Simulation summary

1. Mg3PdAu (Cmcm), (001) surface, 9.4 Å film: TM (remark: doubtful: it includes the strain energy of another functional's geometry) surface energy σ 1.2 J m-2
2. cubic cuprous nitride, Cd substitutional on Cu (Cd_Cu), 1/24 substitution: BEEF-vdW calculated highest occupied to lowest unoccupied eigenvalue gap 0.000 eV
3. TaWS3Se (Pm): SOGGA near-Fermi-level density of states (DOS, window half-width ≈ 0.4 eV) 0.459 states/eV per atom
4. Ba2O6ReSr (I4/m): DFT (PBEsol) magnetic moment 0.0 μ_B/atom
5. Y3Ru2Zn (P4/mmm), (110) surface, 4.8 Å film: hybrid DFT (HSE06) vacuum work function 3.1 eV
6. AsIn3PSb (P-4m2), neutral In self-interstitial (In_i), 24-atom simulation cell: hybrid DFT (HSE06) calculated highest occupied to lowest unoccupied eigenvalue gap 0.000 eV
7. CrFe5V (I4mm): DFT (PBEsol) ρ 8.133 g/cm^3, mean NN distance 2.416 Å, Cr–neighbour distance averaged over the 8 closest atoms 2.447 Å, V–neighbour distance averaged over the 8 closest atoms 2.455 Å
8. Sb2SeY3 (P-3m1), (11-20) surface plane, slab thickness = 6.4 Å: HISS+SOC calculated band gap 0.0 eV
9. Pt3SSe7Sn (P3m1), neutral O interstitial (O_i), 48-atom simulation cell: r2SCAN+D3(BJ) greatest distance moved by any host atom 0.564 Å
10. Ba6O2PbSc (Fm-3m): vdW-DF polycrystalline transverse sound velocity 1.670 km s⁻¹, Debye temperature (elastic) 169.2 K
11. L10 AuCu, W substitutional on Cu (W_Cu), 1/16 substitution: rev-vdW-DF2 (remark: doubtful: it includes the strain energy of another functional's geometry) substitutional energy 2.2 eV
12. cesium hexachloroselenate(IV) (Fm-3m): DFT (PBEsol) calculated band gap 2.6 eV
13. Fe2CoPdNi2, (100) film, about 11 Å thick (on the ordered crystal's own axes), with Au for the outermost Ni: BLYP magnetic moment 1.4 μ_B/atom
14. β′-MoO3 (P21/c): DFT (r2SCAN) formation energy -2.1 eV atom⁻¹ [experiment: MoO3 (orthorhombic, Pnma): formation enthalpy = -745 kJ/mol (298 K)]
15. BeS2Se2Zn3 (R3m): hybrid DFT (HSE06) calculated lowest direct bandgap 2.873 eV
16. BaPt2Sb2 (C2/m), neutral Sb vacancy (4-fold site), 40-atom cell: rev-vdW-DF2 near-Fermi-level density of states (DOS, window half-width ≈ 0.4 eV) 0.486 states/eV per atom
17. N3WY (R3c), neutral Y-on-W antisite defect (Y_W), 40-atom simulation cell: mBEEF calculated widest band gap in the vicinity of the Fermi level 1.155 eV, calculated highest occupied to lowest unoccupied eigenvalue gap 0.216 eV
18. In2Si2O7 (C2/m), Co substituting for In, 1 in 6: hybrid DFT (HSE06) substitutional energy 1.6 eV
19. AuCuPt4 (P4/mmm), (1 1 0) surface plane, slab thickness = 7.8 Å: DFT (r2SCAN) mean NN distance 2.681 Å, distance between the top and bottom atomic planes of the slab 6.240 Å, shortest interatomic distance d_min 2.587 Å
20. AlAuCaSr (Amm2): SevenNet-0 (machine-learned potential) min. optical phonon freq. at Γ (imag. as negative) 65.39 cm^-1
21. Cu3Ga4InO8 (Pmm2): HISS calculated highest occupied to lowest unoccupied eigenvalue gap 0.000 eV
22. MoNbP3Ta (Cm), (0 1 0) surface plane, slab thickness = 4.9 Å: hybrid DFT (HSE06) near-Fermi-level density of states (DOS, window half-width ≈ 0.2 eV) 0.283 states/eV per atom
23. Al5In3P6Sb2 (Cm), neutral Sb vacancy defect (Vac_Sb) (next to 4 Al), 48-atom cell, chemical potentials of the pure elements: hybrid DFT (HSE06) (remark: doubtful: it includes the strain energy of another functional's geometry) E_f 2.3 eV
24. InLiO8Rh4 (F-43m), neutral H interstitial (H_i), 28-atom simulation cell: DFT (r2SCAN) greatest distance moved by any host atom 0.845 Å
25. YCuP, (11-20) film, about 8 Å thick (on the ordered crystal's own axes): rev-vdW-DF2 near-Fermi-level density of states (DOS, window half-width ≈ 0.2 eV) 0.717 states/eV per atom
26. Sc5Si3 (I4/mcm), (1 0 1) surface plane, slab thickness = 11.9 Å: optPBE-vdW near-Fermi-level density of states (DOS, window half-width ≈ 0.2 eV) 1.121 states/eV per atom
27. Ba7In3O2 (P2/m), La substitutional on Ba (La_Ba) (site 3 of 4), 1/14 substitution: mBEEF near-Fermi-level density of states (DOS, window half-width ≈ 0.4 eV) 0.489 states/eV per atom
28. AgS6Ti3 (P-31c), Br substitutional on S (Br_S), 1/24 substitution: DFT-LDA near-Fermi-level density of states (DOS, window half-width ≈ 0.4 eV) 0.522 states/eV per atom
29. Hf3Si2 (P4/mbm), Pd substitutional on Si (Pd_Si), 1/12 substitution: HISS near-Fermi-level density of states (DOS, window half-width ≈ 0.4 eV) 0.496 states/eV per atom
30. Au6Pd (P4/mmm), Cd substitutional on Au (Cd_Au) (10-fold site), 1/24 substitution: hybrid DFT (HSE06) near-Fermi-level density of states (DOS, window half-width ≈ 0.4 eV) 0.230 states/eV per atom
31. AuCuSi (F-43m), (1 1 0) surface plane, slab thickness = 4.0 Å: vdW-DF3-opt1 vacuum work function 4.8 eV
32. O15Sr5Ta4 (P-3m1): hybrid DFT (HSE06) calculated band gap 4.5 eV [experiment: band gap = 4.51 eV (powder, optical absorption)]